First-principles data

Formula, Symmetry, Case, Method, Remark, Theoretical bandgap [eV], lab value
Ba1 Cr12 Nb16 Si8 V9, P-6m2, -, r2SCAN, -, 0.00, -
Ca5 Cu1 O13 V3, P63/m, -, HSE06, -, 3.32, -
O3 P2, P21, -, HSE06, -, 3.06, -
half-Heusler HfPtSn, -, -, HSE06, -, 1.24, -
Ca7Cu8NiO16, Pmm2, -, HSE06, -, 2.56, -
orthorhombic SrHfO3, Pnma, -, HSE06, -, 5.86, "SrHfO3 (Pnma): band gap = 6.1 eV (film, spectroscopic ellipsometry)"
Ca2 Mo1 O5, C2, -, HSE06, -, 4.41, -
Ac1 Cu4 Nd3 O12, Im-3, -, r2SCAN, 4f levels left out, 0.42, -
Na2 O2 Sr1, P-3m1, -, HSE06, -, 4.34, -
H3 K1 S1 Si1, P21/c, -, HSE06, -, 4.81, -
Ba23 Mo8 O48 Pb1, P1, -, r2SCANh, -, 2.98, -
Ge1 Sc2 Te4, C2/m, -, HSE06, -, 0.80, -
Be1 Hg1 Te4 Zn2, I-42m, -, G0W0 with spin-orbit coupling, -, 1.99, -
Li2Mg10N3F13, I4/mmm, -, r2SCAN+rVV10, -, 3.56, -
Ag2 Ge1 Hg1 S4, I-42m, -, r2SCAN, -, 0.53, -
Be8 Pt1 Te32 Zn23, P-42m, -, HSEsol, -, 0.80, -
Ge2 Mo2 Nb1 Te5, I-42m, -, HSE06, -, 0.96, -
SrMgPF, P4/nmm, -, HSE06, -, 2.47, -
ZnAl2Te2Se2, C2, -, HSE06, -, 2.34, -
B2 S4 Sr1, R-3, -, HSE06, -, 3.94, -
Cu1 Zr1, P4/nmm, -, r2SCAN, -, 0.00, -
Si15BC16, P3m1, -, r2SCANh, -, 0.00, -
Na2Sr4(O2)5, P21/c, -, HSE06, -, 4.74, -
Ac1 Cl1 O4 W1, P21/c, start: r²SCAN, GW (G0W0 from r2SCAN), -, 6.30, -